Simulation summary

C5MoSi3Ta [R3m] by SevenNet-l3i5 (machine-learned potential) → Voigt–Reuss–Hill shear modulus 71.05 GPa, VRH Young's modulus 190.7 GPa, C11 343.3 GPa, C12 140.6 GPa, C13 122.3 GPa, C33 351.1 GPa
C2H4N4 [P2_1/c], under 1.5 GPa by evGW0@PBEsol → computed minimum vertical band gap 8.080 eV
CoCu8 [I4/mmm] by EAM (force field) → C44 79.74 GPa, VRH Poisson's ratio 0.332, longitudinal wave velocity of the polycrystalline aggregate 4.763 km/s, isotropic aggregate V_S 2.391 km/s, θ_D^el 351.2 K
MnSe4TeZn4 [I-4], at the lattice parameters of Cd4MnSe4Te by PET-OMat-S (machine-learned potential) → Voigt–Reuss–Hill shear modulus 17.70 GPa, VRH Young's modulus 41.29 GPa, C11 41.73 GPa, C12 8.90 GPa, C13 11.14 GPa, C33 39.70 GPa
MnSe [P-3m1] by rev-vdW-DF2 (remark: not the ground state) → density ρ 5.621 g/cc, nearest-neighbor distance averaged over all atoms 2.374 Å, cell parameter a 3.770 Å, c 6.427 Å, mean distance between the manganese site and the 4 closest atoms 2.386 Å; vs expt.: MnSe (α, NaCl type, Fm-3m): density = 5.47 g/cm³ (X-ray lattice constant)
Ba-Rh-Pb compound BaRhPb3 [I4mm] by PET-OMat-S (machine-learned potential) → C44 15.82 GPa, VRH Poisson's ratio 0.335, longitudinal wave velocity of the polycrystalline aggregate 2.807 km/s, isotropic aggregate V_S 1.399 km/s, θ_D^el 150.1 K
C10H22MnN4O16P4 [P-1] by rev-vdW-DF2+U → computed E_gap 3.6 eV
Co2FeAl [Fm-3m], +2.4% biaxial strain in the (110) plane, other dimensions held by r²SCAN → density of states within about 0.2 eV of the Fermi energy 0.407 states/eV per atom, mean Fermi velocity ⟨v_F⟩ 4.615 10⁵ m/s, near-E_F spin polarization -7.60 %, largest atomic spin magnetic moment 2.986 μB, orbital magnetic moment of the most magnetic element 0.039 μB, energy relative to the unstrained structure 19.11 meV/atom; vs expt.: CoFe0.5Al0.5 (Pm-3m): ordered moment = 2.68 μB (film, 10 nm, for Fe, 300 K, XMCD sum rules)